compound, symmetry, system, functional, remark, result, measured
chalcopyrite beryllium silicon nitride, -, -, DFT-PBE, -, frequency of the lowest Γ-point optical mode (negative values denote imaginary frequencies) 436.2 cm⁻¹; direction-averaged optical dielectric constant 4.578; long-wavelength refractive index n∞ averaged over polarisation directions 2.139; birefringence Δn (ne − no) 0.012, -
WTiS2Se2, "P-6m2, no. 187", -, PBE+D3(BJ), -, theoretical E_gap 0.00 eV, -
ScInAlN3, "P3m1, no. 156", -, PET-OMat-S (machine-learned potential), -, arithmetic mean of the Voigt and Reuss shear moduli 109.6 GPa; Hill Young's modulus EH 276.4 GPa; single-crystal elastic constant C11 359.2 GPa; single-crystal elastic constant C12 132.2 GPa; single-crystal elastic constant C13 84.78 GPa; single-crystal elastic constant C33 407.0 GPa, -
GdOF, R-3m, -, DFT-PBEsol, -, cell volume per atom 13.6 A^3/atom, -
TiNb2TaC4, "P2/m, no. 10", +2.4% uniaxial strain along [010], DFT-r2SCAN, -, theoretical E_gap 0.00 eV, -
In3P2As, "P3m1, no. 156", +0.75% biaxial strain in the (0001) plane, GFN1-xTB (tight binding), -, cell volume per atom 27.3 A^3/atom, -
CaMg2I6, -, two-dimensional (2D) nanosheet, DFT-HSE06, -, theoretical lowest direct band-gap energy E_dir 4.694 eV, -
Ga5Al3N8, Cm, +1.5% uniaxial strain along [001], SevenNet-l3i5 (machine-learned potential), -, cell volume per atom 11.4 A^3/atom, -
PdNiGe2, "P21/m, no. 11", -1.5% uniaxial strain along [010], DFT-PBEsol, -, maximum first-shell bond length around palladium 2.903 Å; mean transverse strain ε_trans 0.623 %, -
Ca3CdO4, "Cmmm, no. 65", "-1.5% uniaxial strain along [100], other dimensions held", DFT-r2SCAN, -, theoretical lowest direct band-gap energy E_dir 3.503 eV, -
AlTaN2O, "C2/m, no. 12", -, DFT-PBEsol, -, unit-cell parameter a 7.599 Å; lattice parameter b 7.892 Å; unit-cell edge length c 5.050 Å; calculated density 7.111 g/cm3; average nearest-neighbor distance ⟨dNN⟩ 1.911 Å; β (conventional cell) 129.0 degrees, -
silver chromium diselenide, "R3m, no. 160", -, DFT (LDA), -, frequency of the lowest Γ-point optical mode (negative values denote imaginary frequencies) 57.24 cm⁻¹, -
Sr2NiSn2O7, "P-421m, no. 113", -, PBE+U, -, net magnetization 0.00 Bohr magnetons per atom, -
CdMnV2O6, "Pc, no. 7", -, DFT-r2SCAN, -, net magnetization 0.00 Bohr magnetons per atom, -
Mg2PtPd, "Fm-3m, no. 225", +0.5% uniaxial strain along [111], DFT-PBE, -, cell volume per atom 16.0 A^3/atom, -
cubic zinc sulfide, -, +0.8% uniaxial strain along [001], PBE0@PBE, -, theoretical lowest direct band-gap energy E_dir 3.878 eV, "unstrained ZnS (cubic, F-43m): band gap = 3.68 eV (298 K)"
Ba2BiVO6, "P4/mmm, no. 123", -, DFT-r2SCAN, -, DOS near EF (about ±0.2 eV) 0.167 states/eV per atom; spin polarisation near the Fermi level 63.66 %; largest single-site spin moment (m_max) 0.639 Bohr magnetons, -
V5NbC3N3, "P3m1, no. 156", -, GFN1-xTB (tight binding), -, bulk modulus K 201 GPa, -
BaMgCd2O4, P4/mmm, -, DFT-PBEsol, -, cell volume per atom 15.2 A^3/atom, -
Ge2N2O, "Cmc21, no. 36", -, DFT-r2SCAN, -, theoretical lowest direct band-gap energy E_dir 3.422 eV, -
GeGa2Sb2Te7, "P3m1, no. 156", -, DFT-r2SCAN, -, theoretical E_gap 0.00 eV, -
Ba2TiSi2O8, "P4bm, no. 100", +1.5% biaxial strain in the (001) plane, rigid-ion Morse (force field), -, cell volume per atom 14.8 A^3/atom, unstrained Ba2TiSi2O8 (P4bm): volume = 16.17 Å³/atom (diffraction)
CdMnSeTe, "I-4m2, no. 119", -, MACE-MPA-0 (machine-learned potential), not the ground state, bulk modulus K 39 GPa, -
AuCu3In4, "P2/m, no. 10", -, DFT-PBEsol, -, ΔHf -0.05 eV/atom, -